Formula	Symmetry	System	Functional	Remark	Result	measured
WPt2Cu	P4/mmm	-	DFT (PBEsol)	without LO-TO splitting	maximum zone-center phonon frequency (no LO-TO splitting) 221 cm^-1	-
layered lithium niobite	-	-	SOGGA	-	volume 9 Å^3/atom	volume 9.66 Å³/atom (diffraction)
Na3BiSe4	Cmmm	-	r2SCAN meta-GGA	doubtful: it relaxed to a cell whose proportions differ from the given one's by over 8%	volume 26 Å^3/atom	-
KIrS2	P3m1	-	HSE06 hybrid DFT	-	heat of formation -0.8 eV/atom	-
ZrCuIn	P63/mmc	-	PET-OMAD-S (machine-learned potential)	-	stiffness matrix element C44 38.24 GPa; Poisson's ratio from the Hill-averaged bulk and shear moduli 0.364; polycrystalline P-wave velocity 4.311 km s⁻¹; vt (polycrystal) 1.994 km s⁻¹; θD from the mean sound velocity 255.7 K	-
BaSrAg2Ga2	P-3m1	-	r2SCAN meta-GGA	-	heat of formation -0.3 eV/atom	-
TiSSe	Pnma	-	MS1	doubtful: the gap is so narrow that the bands may be crossed or inverted	computed energy gap 0.1 eV	-
TiTa2V3N6	P3m1	fixed TiTa2Nb3N6 cell	r2SCAN+D3(BJ)	-	net spin moment 0.1 μ_B/atom	-